Calculated properties

crystal	symmetry	case	theory	remark	result	measured
cubic ZnSe	No. 216	on the lattice of ZnS	DFT-PBEsol	-	static dielectric constant 9	unstrained ZnSe (zincblende, F-43m): static permittivity 9.2
monoclinic ScInBN3	No. 12	-	PET-OMat-S (machine-learned potential)	-	volume 13 Å³/atom	-
tetragonal YMnAl	No. 129	on the lattice of YMnSi	DFT-PBEsol	-	density of states within about 0.2 eV of the Fermi level 1.014 states/eV per atom; spin polarisation near the Fermi level -28.30 %; largest spin moment on one atom 2.179 μB	-
orthorhombic PbSrHf2O6	No. 38	on the lattice of BaSrHf2O6	DFT (LDA)	-	calculated smallest direct gap 3.695 eV	-
tetragonal Cs2CaH2Cl2	No. 123	-	DFT (LDA)	-	hole mass (harmonic mean over directions) 2.109 m_e	-
monoclinic AlBN2	No. 8	+4.5% uniaxial strain along [010], other dimensions held	DFT-PBEsol	-	energy relative to the unstrained cell 35.48 meV/atom; uniaxial stress, positive in tension 28.00 GPa	-
tetragonal PbSi2	No. 119	on the lattice of SnSi2	DFT-PBE	-	lowest optical phonon at the zone centre (negative if imaginary) 35.96 cm⁻¹	-
hexagonal ordered W0.5Mo0.5Se2	No. 187	-	HSE06@PBE	-	calculated band gap 1.2 eV	W0.5Mo0.5Se2 (monolayer, P63/mmc): optical gap 1.65 eV (monolayer, 12 K, photoluminescence)
2H-MoS2	P63/mmc	at 1 GPa	rev-vdW-DF2	-	shear modulus (Hill average) 45.63 GPa; Young's modulus (Hill average) 111.5 GPa; elastic constant C11 232.2 GPa; elastic constant C12 59.12 GPa; elastic constant C13 15.58 GPa	MoS2 (P63/mmc) at ambient pressure: Young's modulus 330 GPa (suspended thin sheets, average), C11 238 GPa, C13 23 GPa
ordered Hf0.75Ti0.25Se2	-	atomically thin sheet, -0.5% uniaxial strain in its plane, at right angles to a shortest lattice vector	PET-OMat-S (machine-learned potential)	-	energy relative to the unstrained cell 0.169 meV/atom; uniaxial stress, positive in tension -0.293 N/m	-
hexagonal Rb5AgSe3	No. 189	-	DFT-PBE	-	elastic constant C11 22.34 GPa; elastic constant C12 18.23 GPa; elastic constant C13 0.53 GPa; elastic constant C33 20.22 GPa; elastic constant C44 -3.00 GPa	-
Ta4VC5	C2/m	-	DFT-PBEsol	-	density of states within about 0.2 eV of the Fermi level 0.348 states/eV per atom	-
21R-SiC	-	-0.8% biaxial strain in the (10-10) plane	WC	-	hole mass (harmonic mean over directions) 0.649 m_e	unstrained SiC (phase not stated): hole mass 1 m_e
monoclinic GaNbO4	No. 12	-0.75% biaxial strain in the (010) plane	DFT-PBEsol	-	longest distance from O to its first shell of neighbours 2.162 Å; strain normal to the (010) plane 0.613 %	-
orthorhombic Pb2ZrTiO6	No. 25	-	DFT-HSE06	doubtful: the step to a band edge, which was taken from another method's bands, may not hold here	calculated band gap 3.6 eV	-
ZrSnTe4	-	atomically thin sheet, +1.6% biaxial strain in its plane	DFT-PBE	-	mean distance to the nearest neighbour 2.939 Å; height between the outermost atoms 3.528 Å; shortest distance from Te to its first shell of neighbours 2.928 Å; longest distance from Te to its first shell of neighbours 3.084 Å	-